{"compound": "epsilon-Cu3Sn", "space_group": "Pmmn", "system": "(100) surface, 6.3 Å film", "method": "PBE+D3", "work function [eV]": 4.60}
{"compound": "PdPt3GeSi3", "space_group": "Pm", "method": "PBE", "mean distance from Pt to its 10 nearest neighbours [Å]": 2.708, "mean distance from Pd to its 10 nearest neighbours [Å]": 2.726}
{"compound": "Sc2GeHfO7", "space_group": "Cm", "system": "(010) surface, 4.4 Å film", "method": "r²SCAN+rVV10", "ionization energy [eV]": 6.00}
{"compound": "triclinic PtPdSe2S2", "space_group": "P-1, #2", "system": "neutral selenium-on-platinum antisite defect (SePt) (site 2 of 2), supercell size: 24 atoms, reference: pure elements", "method": "rev-vdW-DF2", "formation energy [eV]": 1.54}
{"compound": "rhombohedral BiSbSeTe2", "space_group": "R3m, #160", "system": "two-dimensional crystal, 1-layer", "method": "r²SCAN+D3(BJ)", "remark": "doubtful", "ionization energy [eV]": 5.34}
{"compound": "tetragonal lead(IV) fluoride", "space_group": "I4/mmm, #139", "method": "LDA", "volume [Å³/atom]": 13.8, "experiment": "volume 14.48 Å³/atom (diffraction)"}
{"compound": "(001)-oriented monoclinic Ta3GeSi5 surface", "space_group": "C2, #5", "system": "t_film = 13.3 Å", "method": "PBEsol", "work function [eV]": 4.36}
{"compound": "(010)-oriented orthorhombic BAlN2 surface", "space_group": "Pmn2_1, #31", "system": "t_film = 20.2 Å", "method": "PBEsol", "remark": "doubtful: the gap is so narrow that the bands may be crossed or inverted", "calculated band gap [eV]": 0.09}